Simulation summary

Hg1 Te2 Zn1 (Pm)
functional: PBEsol
a-axis lattice constant: 4.636 angstrom
lattice constant b: 6.597 angstrom
unit-cell parameter c: 12.33 angstrom
crystal density: 7.006 g/cm3
mean nearest-neighbour distance: 2.650 angstrom
β (conventional cell): 100.8 deg

Mg1 S1 Se1 Zn1 (P3m1), +0.8% uniaxial strain along [0001]
functional: PBEsol
static k value: 8

Al1 B1 N2 (Amm2), at 2 GPa
functional: optB88-vdW
CBM effective mass: 0.67 mₑ

Cd2AsCl (R-3m), at 2 GPa
functional: r²SCAN
calculated band gap: 0.0 eV

Mg3 Se2 Te1 (P6_3mc)
functional: mBJ
CBM effective mass: 0.27 mₑ

Cl2 Ni1 O8, freestanding sheet, +0.5% biaxial strain in its plane
functional: PBEsol+U
total magnetic moment per atom: 0.2 μB per atom

Cd3 S1 Se2 (Immm)
functional: rev-vdW-DF2
heat of formation: -0.6 eV per atom

As1 I1 Mo1 (R3m), +2% uniaxial strain along [1-100]
functional: PBE+D3(BJ)
average Poisson strain: -0.424 %

Cu
functional: PBEsol
volume per atom: 11 Å³/atom
experiment: volume 11.81 Å³/atom (diffraction)

Pb2 S1 Se1 (Fd-3m)
functional: PBEsol
remark: doubtful: it includes the strain energy of another functional's geometry
heat of formation: -0.5 eV per atom

Si10 V1 W4 (I4/mmm), +2% biaxial strain in the (100) plane, other dimensions held
functional: PET-OMAD-S (machine-learned potential)
strain energy: 16.43 meV atom⁻¹
average in-plane stress (σxx + σyy)/2 (tensile > 0): 9.514 GPa

Bi1 Mn1 S3 (C2/m)
functional: HSE06
calculated band gap: 0.5 eV